First-principles data

[HSE06@PBE] hexagonal barium sulfide BaS (P6₃/mmc, #194), +2.4% [11̄00] uniaxial strain: computed energy band gap = 3.27 eV; vs measured: unstrained BaS (rock salt, Fm-3m): band gap = 3.78 eV (indirect)
[optB88-vdW] trigonal ZrSSe (P3m1, #156): ΔHf = -1.62 eV/atom
[r2SCAN] trigonal GeSc₄Te₇ (P3̄m1, #164): directionally averaged hole effective mass (harmonic mean) = 0.385 m_e
[LDA] tetragonal strontium titanium cobalt oxide Sr₂TiCoO₆ (P4/mmm, #123) (remark: doubtful: the k-mesh, or the interpolation on it, may be too coarse): largest on-site spin moment = 1.209 μ_B
[PBE] tetragonal titanium selenide Ti₅Se₄ (I4/m, #87), biaxially strained by +1.5% in the (001) plane, cell otherwise fixed: computed energy band gap = 0.00 eV
[BLYP] orthorhombic manganese nickel tin germanide Mn₅NiSnGe (Amm2, #38): mean density of states in a window of roughly ±0.2 eV centred on EF = 0.859 states/eV per atom, spin polarization around the Fermi energy = 8.04 %, largest on-site spin moment = 2.094 μ_B
[Tersoff (force field)] rhombohedral ordered Ge₀.₂₅Si₀.₇₅ (R3m, #160), (0001) biaxial strain, ε = -2%: energy difference ΔE with respect to the unstrained lattice = 11.01 meV per atom, direction-averaged in-plane stress σip (positive for tension) = -4.372 GPa
[r2SCAN] trigonal CrMnPBi (P3m1, #156): magnetic moment = 1.42 μ_B/atom
[PBE] Zn3SSe2 (Imm2): computed energy band gap = 1.56 eV
[PBEsol] cubic Rh-Cd-Sn compound Rh₂CdSn (Fm3̄m, #225): mean density of states in a window of roughly ±0.2 eV centred on EF = 0.616 states/eV per atom, ⟨vF⟩ = 3.793 10⁵ m/s
[PBE0@PBE] MgCdZn2S4 (P3m1), -2% uniaxial strain along [0001]: computed energy band gap = 3.38 eV
[PET-OMat-S+D3(BJ) (machine-learned potential)] WS2 (P63/mmc), +1.5% uniaxial strain along [1-100]: atomic volume = 17.8 Å^3/atom; vs measured: unstrained WS2 (P63/mmc): volume = 17.68 Å³/atom (diffraction)